DFT results

Crystal, Symmetry, System, Method, Volume [Å³/atom], measured
PtS2, P-3m1, -0.8% biaxial strain in the (0001) plane, GFN1-xTB (tight binding), 16.1, unstrained PtS2 (P-3m1): volume = 18.26 Å³/atom (diffraction)